DFT results

According to PBEsol, C15 ZrV2 has a mean atomic volume of 15.9 Å3/atom. In the lab, it shows a volume of 17.09 Å³/atom (diffraction).
At the PBEsol level, Ga3AlAs4 (Cm, #8) ((001)-plane biaxial strain: +0.5%) shows a calculated band gap E_g of 0.61 eV. When Ga0.75Al0.25As (alloy, F-43m) is measured, the band gap is 1.81 eV (film, 300 K, direct, reflectivity).